Calculated properties

- TaNbAsP (Imm2), (010) facet, 10.3 Å thick layer: DFT (LDA) work function 4.87 eV
- Mg2SnSiN4 (I-4), (100) facet, 11.8 Å thick layer: DFT-PBE work function 5.33 eV
- Nb2TeSSe2, nanosheet: DFT-PBE (remark: doubtful) work function 4.93 eV
- Bi2O2Te (I4/mmm), (100) facet, 5.9 Å thick layer: DFT-PBE work function 3.72 eV
- C (Fmmm), sheet, 3 layers: r2SCAN+rVV10 work function 4.31 eV; vs measured: C (graphene, P63/mmc): work function = 4.39 eV (monolayer, threshold X-PEEM)
- WC-type NbN, (11-20) facet, 8.7 Å thick layer: rev-vdW-DF2 work function 4.30 eV; vs measured: NbN (phase not stated): work function = 3.92 eV
- PdAuSn8 intermetallic (C222), (010) facet, 5.8 Å thick layer: DFT-PBEsol work function 4.16 eV
- monoclinic CuF2, (010) facet, 4.6 Å thick layer: DFT-PBEsol work function 7.26 eV
- NiSi2 (Fm-3m), (110) surface, 3.8 Å film: DFT-PBE work function 4.50 eV; vs measured: NiSi2 (Fm-3m): work function = 5.03 eV
- Ni, (001) facet, 5.2 Å thick layer: DFT-PBEsol work function 5.03 eV; vs measured: work function = 5.22 eV ((001) face)
- bcc Fe, (111) facet, 5.6 Å thick layer: DFT-PBE work function 3.63 eV; vs measured: work function = 4.81 eV (bcc, single crystal, (111) face, photoemission)
- Cu, (110) facet, 6.3 Å thick layer: DFT-PBE work function 4.35 eV; vs measured: work function = 4.48 eV (single crystal, (110) face, photoelectric yield)